Simulation summary

With r²SCAN+rVV10, we obtain for K8(BO3)2(O2) (C2/m) a V/N of 18 Å^3/atom.

Calculations on ZnNaAs (Pnma) with r²SCAN+rVV10 yield a V/N of 19 Å^3/atom.

Calculations on TiNb2 (Fmmm) with r2SCAN yield a V/N of 18 Å^3/atom.

Calculations on Zr4HI5 (C2/m) with optB86b-vdW yield a V/N of 27 Å^3/atom.

With r2SCAN, we obtain for TiCaLi2O4 (I-42m) a V/N of 11 Å^3/atom.

Calculations on ZrZnLi2O4 (Imm2) with r2SCAN yield a V/N of 10 Å^3/atom.

Calculations on AgSrTeF (P4/nmm) with r²SCAN+rVV10 yield a V/N of 22 Å^3/atom.

With PBEsol, we obtain for TcTaHf (Cmcm) a V/N of 17 Å^3/atom.

Calculations on Al2Mg3Li3Si (P-62m) with r2SCAN yield a V/N of 18 Å^3/atom.

With rev-vdW-DF2, we obtain for Ga2PtCl6 (Fm-3m) a V/N of 24 Å^3/atom.

With r2SCAN, we obtain for Cd3BeS8C8N8 (P1) a V/N of 23 Å^3/atom.

Calculations on NaK2P (F-43m) with r²SCAN+rVV10 yield a V/N of 26 Å^3/atom.

With r2SCAN, we obtain for Pt2MgSc (Fm-3m) a V/N of 17 Å^3/atom.

With r²SCAN+rVV10, we obtain for Pb2PoTe (R-3m) a V/N of 35 Å^3/atom.

Calculations on HgBaGeS4 (Ama2) with r²SCAN+rVV10 yield a V/N of 26 Å^3/atom.

Calculations on PdH (palladium monohydride) (P3m1) with r2SCAN yield a V/N of 9 Å^3/atom. Experimentally, PdH (Fm-3m) has a volume of 8.52 Å³/atom (diffraction).